First-principles data

[HSE06 hybrid DFT] ScSbO4 in P21/c, (001) surface, 7.9 Å film: calculated smallest direct gap = 3.831 eV
[HISS] Cs₂KIrF₆ (cesium potassium iridium fluoride) in Fm3̄m, (110) surface plane, thickness t = 9.6 Å: calculated smallest direct gap = 4.395 eV
[HSE06 hybrid DFT] FeSeS in P213: calculated smallest direct gap = 2.352 eV
[N12-SX] AgCuIn₂Te₄ (silver copper indium telluride) in I4̄2m, (100) surface plane, thickness t = 15.8 Å: calculated smallest direct gap = 0.866 eV
[HSE12] YScN₂ (yttrium scandium nitride) in R3̄m: calculated smallest direct gap = 2.065 eV
[HSE06 hybrid DFT] LiAg₃Cl₄ (lithium silver chloride) in I4̄2m, (100) surface plane, thickness t = 14.5 Å: calculated smallest direct gap = 3.384 eV
[HISS+SOC] TaIrO₄ (tantalum iridium oxide) in C2/m, (100) surface plane, thickness t = 11.9 Å: calculated smallest direct gap = 3.729 eV
[HSE06@PBE] ilmenite-type ZnSnO3 in R-3, (0001) surface, 9.4 Å film: calculated smallest direct gap = 3.860 eV [measured: bulk ZnSnO3 (R-3): optical gap = 3.7 eV (at an unstated temperature, by optical absorption)]
[HISS+SOC] BaAuSbSe₃(010) slab in P2₁/m, thickness t = 4.1 Å: calculated smallest direct gap = 1.127 eV
[DFT (PBEsol)] ordered CdSe₀.₅Te₀.₅(010) slab in Cm, thickness t = 8.9 Å: calculated smallest direct gap = 1.474 eV
[mBEEF] K2HF in R-3m, (10-10) surface, 6.7 Å film: calculated smallest direct gap = 2.060 eV
[r2SCAN+rVV10] LiO (lithium oxide) in Pnma, (110) surface plane, thickness t = 7.9 Å: calculated smallest direct gap = 2.609 eV [measured: bulk LiO (P63/mmc): optical gap = 3.0 eV (powder, 295 K, UV/Vis diffuse reflectance)]